{"compound": "orthorhombic molybdic oxide", "space_group": "Cmcm", "system": "(011)-oriented surface", "method": "r2SCAN", "surface energy [J m-2]": 0.26}
{"compound": "tetragonal PdB₂O₄", "space_group": "I4̄2d", "method": "r2SCAN+rVV10", "E_f [eV/atom]": -2.03}
{"compound": "hexagonal BaNiP", "space_group": "P6₃/mmc", "method": "r2SCAN", "mean atomic volume [A^3/atom]": 22.0}
{"compound": "cadmium metagermanate ilmenite", "method": "HSE06", "calculated band gap Eg [eV]": 3.36}
{"compound": "rhombohedral CaPb₂MgO₆", "space_group": "R3̄", "system": "neutral O vacancy", "method": "r2SCAN", "total magnetic moment change ΔM upon vacancy formation [μB]": 0.00}
{"compound": "trigonal Zr₄Fe₇Si", "space_group": "P3̄m1", "method": "r2SCAN", "average formation energy E_f for a vacancy set [eV]": 2.79}
{"compound": "SrCaBiTaO6", "space_group": "P21", "system": "(101) surface", "method": "r2SCAN", "remark": "perhaps lowered by a distortion", "surface energy [J m-2]": 0.99}
{"compound": "LiMgMnIn13GaAs16", "space_group": "P1", "system": "(001) surface", "method": "r2SCAN+rVV10", "surface energy [J m-2]": 0.71}
{"compound": "orthorhombic Cu₃Se₂", "space_group": "Imma", "method": "r2SCAN", "E_f [eV/atom]": -0.19, "observed": "Cu3Se2 (P-421m): formation enthalpy = -98.9 kJ/mol (powder, 298.15 K, calorimetry)"}
{"compound": "trigonal Sr₃MgGe₅O₁₄", "space_group": "P321", "system": "(022̄1)-oriented surface", "method": "r2SCAN", "surface energy [J m-2]": 1.16}
{"compound": "tetragonal CuMn₁₄S₁₄At", "space_group": "I4̄", "method": "HSE06", "largest local moment [μB]": 4.31, "magnetization [T]": 0.00, "energy of the lowest non-ferromagnetic order relative to the ferromagnetic state [meV per magnetic atom]": -107}
{"compound": "Ba5PtTi24O54", "space_group": "Pmm2", "method": "r2SCAN", "mean atomic volume [A^3/atom]": 12.4}
{"compound": "monoclinic KLaMgTeO₆", "space_group": "Pc", "method": "r2SCAN", "D_calc [g/cc]": 5.67, "energy above the convex hull of competing phases [meV per atom]": -6, "cohesive energy per atom [eV/atom]": 4.98}
{"compound": "orthorhombic Ga₃AsSe₃", "space_group": "Pmm2", "method": "HSE06", "calculated band gap Eg [eV]": 1.47, "observed": "Ga2.25As0.75Se2.25 (alloy, sphalerite, F-43m): band gap = 1.7 eV (conductivity and Hall vs temperature)"}
{"compound": "tetragonal Ta₃Sn", "space_group": "P4/nmm", "method": "r2SCAN", "mean atomic volume [A^3/atom]": 19.0, "observed": "Ta3Sn (Pm-3n): volume = 18.36 Å³/atom (diffraction)"}
{"compound": "monoclinic Nd₄SmTbTa₂N₈", "space_group": "C2", "method": "r2SCAN", "bulk modulus [GPa]": 173}
{"compound": "monoclinic Sc₂Hf₃MoN₆", "space_group": "C2/m", "method": "r2SCAN", "D_calc [g/cc]": 9.92, "energy above the convex hull of competing phases [meV per atom]": 4, "cohesive energy per atom [eV/atom]": 6.96, "density of states at the Fermi level [per eV per atom]": 0.02}
{"compound": "monoclinic BiSbO₃", "space_group": "P2₁/c", "method": "r2SCAN", "bulk modulus [GPa]": 37}
{"compound": "ScSBr", "space_group": "Pmmn", "method": "r2SCAN+rVV10", "mean atomic volume [A^3/atom]": 25.3}
{"compound": "orthorhombic Ag₂ZnO₄", "space_group": "Fddd", "method": "r2SCAN", "net spin moment [μB per atom]": 0.00}
{"compound": "trigonal Ra₄CuAsS₃", "space_group": "P3̄m1", "system": "(101̄6)-oriented surface", "method": "r2SCAN", "IP [eV]": 2.76}
{"compound": "Zn4B6O13", "space_group": "I-43m", "method": "r2SCAN", "net spin moment [μB per atom]": 0.00}
{"compound": "D023 MnPd₃", "method": "r2SCAN", "G-modulus [GPa]": 55, "E-modulus [GPa]": 149}
{"compound": "orthorhombic Ca₂BiMnO₆", "space_group": "Cmc2₁", "method": "HSE06", "E_f [eV/atom]": -2.04}
{"compound": "chalcopyrite zinc silicon diarsenide", "system": "(100)-oriented surface", "method": "r2SCAN", "surface energy [J m-2]": 0.91}
{"compound": "tetragonal Be₃Al₂Si₃As₈", "space_group": "P4̄", "method": "HSE06", "mean atomic volume [A^3/atom]": 19.9}
{"compound": "trigonal YCd₂AsSe₂", "space_group": "P3̄m1", "system": "neutral Se vacancy", "method": "r2SCANh", "total magnetic moment change ΔM upon vacancy formation [μB]": 0.00}
{"compound": "Ba2NiIrO6", "space_group": "P-6m2", "method": "r2SCAN+U", "G-modulus [GPa]": 45, "E-modulus [GPa]": 115}
{"compound": "Sm3Pd3Ga8", "space_group": "Immm", "system": "(001) surface", "method": "r2SCAN", "remark": "on (001), nearest to Ga and Sm", "dissociation barrier of adsorbed H₂ (r2SCAN) [eV]": 0.10, "ETS for H₂ dissociation in r2SCAN [eV]": -0.07}
{"compound": "tetragonal CsRuIrAs₂", "space_group": "I4̄m2", "system": "(001)-oriented surface, slab: large", "method": "the study of adsorption in BEEF-vdW (on RPBE's structures)", "standard deviation σ_BEEF of the binding energy of adsorbed CO [eV]": 0.12}
{"compound": "tetragonal Ce₂BiO₆", "space_group": "I4/mmm", "method": "r2SCAN+rVV10", "D_calc [g/cc]": 8.11, "energy above the convex hull of competing phases [meV per atom]": 81, "cohesive energy per atom [eV/atom]": 5.97, "density of states at the Fermi level [per eV per atom]": 0.28}
{"compound": "monoclinic Rb₇Ce₄GdS₁₂", "space_group": "P2/m", "method": "r2SCANh", "D_calc [g/cc]": 3.92, "energy above the convex hull of competing phases [meV per atom]": 40}